A substitutional In impurity at the Hg site (InHg) in CdHgZnTe3 (space group P3m1, no. 156) (at a (0001) biaxial strain of -2.4% (ordered structure's axes), site fraction 1/4) was studied in DFT (PBEsol), where its lattice parameter a equals 4.386 Å, its cell length c equals 11.37 Å, its average distance from the impurity site to the 4 nearest atoms equals 2.823 Å and its atomic volume change ΔΩ/Ω0 equals 1.217 %.
A neutral Al-site vacancy (VAl) in γ-lithium aluminate (32-site supercell) was studied in DFT (PBEsol), where its mean outward relaxation of the nearest neighbours around the defect equals 0.177 Å and its maximum atomic displacement in the host lattice equals 0.314 Å.
A substitutional Ag impurity at the Cu site (AgCu) in C15 MgCu2 (site fraction 1/16) was studied in DFT (PBE), where its substitution energy E_sub equals 0.24 eV.
A (110)-oriented surface of LiAg2Ga (space group Fm-3m, no. 225) (6.8 Å thick film) was studied in DFT (PBEsol) (remark: doubtful: it includes the strain energy of another functional's geometry), where its surface energy σ equals 0.97 J/m2.
A substitutional Ge impurity at the Sn site (GeSn) in CFTS (space group Fmm2, no. 42) (site fraction 1/4) was studied in PET-OMat-S (machine-learned potential), where its substitution energy E_sub equals 0.13 eV.
A thin film exposing the (11-20) face of bismuth (approximately 9 Å thick, with Sb on the outermost Bi sites) was studied in DFT (PBEsol), where its average nearest-neighbor distance equals 2.902 Å, its out-of-plane distance between the outermost atoms equals 6.354 Å and its nearest-neighbour distance from a substitution site to the rest of the slab equals 2.979 Å.
The (010) surface of Bi3Sb (space group Cm) (9.1 Å film) was studied in DFT (PBE), where its average nearest-neighbor distance equals 3.024 Å, its slab thickness between the outermost nuclei equals 7.300 Å and its minimum interatomic distance equals 2.990 Å.
Within DFT (PBEsol), Ta2NbN3 (space group P-62m) is found to have a lattice parameter a of 5.180 Å, a cell length c of 2.895 Å, a crystal density of 12.26 g/cc, an average nearest-neighbor distance of 2.079 Å and a minimum interatomic distance of 2.042 Å.
TaNbP2 (space group Imm2) was studied in r2SCAN meta-GGA, where its formation energy equals -1.07 eV per atom.
A (100)-oriented surface of PdAg3 (space group I4/mmm, no. 139) (6.2 Å thick film) was studied in DFT-LDA, where its density of states within about 0.2 eV of the Fermi energy equals 0.310 states/eV per atom.
Within r2SCAN meta-GGA, a (11-20)-oriented surface of Al3BiAsSb (space group P3m1, no. 156) (6.4 Å thick film) is found to have a surface energy σ of 0.60 J/m2.
Within LAK, a (100)-oriented surface of Pb2SSe (space group P4/nmm, no. 129) (8.5 Å thick film) is found to have a calculated smallest direct gap of 1.621 eV. In the lab, bulk PbS0.5Se0.5 (alloy, Fm-3m) shows a band gap of 0.33 eV (300 K).